Computed values

AuAl31 [Pm-3m] / r2SCAN / V/N 16 Å3/atom
Sc3Sb2Se [Immm] / r2SCAN / V/N 24 Å3/atom
tetragonal dimanganese antimonide / r2SCAN / V/N 19 Å3/atom; vs observed: volume = 18.17 Å³/atom (diffraction)
gadolinium gold oxide Gd3AuO6 [P-1] / r2SCAN / V/N 14 Å3/atom; vs observed: volume = 14.15 Å³/atom (diffraction)
GaSn16(BF4)7F28 [Cm] / r²SCAN+rVV10 / V/N 15 Å3/atom
sodium zinc indium telluride NaZn2InTe4 [I-42m] / r²SCAN+rVV10 / V/N 32 Å3/atom
Sc4TlAl intermetallic [P-6m2] / PBEsol / V/N 22 Å3/atom
La5Al2 intermetallic [C2/c] / r2SCAN / V/N 31 Å3/atom
mercury indium selenide Hg3In2Se6 [R3] / HSEsol / V/N 29 Å3/atom
Ba2AuScO4 [P4/mmm] / r2SCAN / V/N 18 Å3/atom
Hf5NiSb3 [P63/mcm] / r²SCAN+rVV10 / V/N 20 Å3/atom
scandium zirconium selenide ScZrSe2 [R-3m], no spin / r2SCAN / V/N 20 Å3/atom